Calculated properties

We ran r²SCAN+rVV10 on orthorhombic GeS and found that its E_f is -0.28 eV per atom. As measured, it has a formation enthalpy of -69 kJ/mol (orthorhombic).

When Cu3YSb3 (space group #194) is calculated with r²SCAN+rVV10, the E_f is -0.23 eV per atom.

We ran r²SCAN+rVV10 on Pt2Ir3P2 (space group #63) and found that its E_f is -0.28 eV per atom.

We ran r²SCAN+U on FeRbO2 (space group #167) and found that its E_f is -1.77 eV per atom.

When Os4Cu3CaO12 (space group #204) is calculated with r²SCAN+U, the E_f is -1.25 eV per atom.

We ran r2SCAN on Mn2BN (space group #187) and found that its E_f is -0.08 eV per atom.

When Mn7Li5O16 (space group #58) is calculated with r²SCAN+U, the E_f is -2.08 eV per atom.

We ran r²SCAN+rVV10 on ordered MgTe0.75S0.25 (space group #38) and found that its E_f is -1.11 eV per atom.

We ran r²SCAN+U on V2RuO5 (space group #15) and found that its E_f is -2.05 eV per atom.

We ran r2SCAN on PtCr6 (space group #12) and found that its E_f is -0.06 eV per atom.

We ran r2SCAN on SrAgNbO4 (space group Pmc21) and found that its E_f is -2.50 eV per atom.

We ran r2SCAN on Sn2Au (space group #64) (treated as non-magnetic) and found that its E_f is 0.00 eV per atom. In experiments on Sn2Au (Pbca), the formation enthalpy is -42.5 kJ/mol (by solution calorimetry).

We ran r²SCAN+rVV10 on InScPt2Te5 (space group #164) and found that its E_f is -0.72 eV per atom.

When WO3 (space group #173) is calculated with r2SCAN, the E_f is -2.31 eV per atom. In experiments on WO3 (P21/c), the formation enthalpy is -201.45 kcal/mol, or -2.1839 eV/atom (298 K, yellow form).

We ran r²SCAN+rVV10 on InSb (space group #164) and found that its E_f is -0.15 eV per atom. Experiment gives InSb (F-43m) a formation enthalpy of -30.5 kJ/mol.

When Ga8Si (space group #64) is calculated with r2SCAN, the E_f is 0.07 eV per atom.

We ran r2SCAN on Re2Mo2H3 (space group #156) and found that its E_f is 0.09 eV per atom.

We ran r2SCAN on PdDy2GeO6 (space group #15) and found that its E_f is -2.63 eV per atom.

When Cu2SrO2 (space group #141) is calculated with r2SCAN, the E_f is -1.52 eV per atom.

When Rh3WAs5 (space group #4) is calculated with r²SCAN+rVV10, the E_f is -0.41 eV per atom.

When Al4Fe (space group #59) is calculated with r2SCAN, the E_f is -0.14 eV per atom.

We ran r²SCAN+rVV10 on Nb2HfO7 (space group #52) and found that its E_f is -3.17 eV per atom.

We ran r2SCAN on CrS (space group #131) and found that its E_f is -0.79 eV per atom. When CrS (phase not stated) is measured, the formation enthalpy is -155.64 kJ/mol (298 K).

We ran r2SCAN on Mo2SrO7 (space group #1) (treated as non-magnetic) and found that its E_f is -2.46 eV per atom.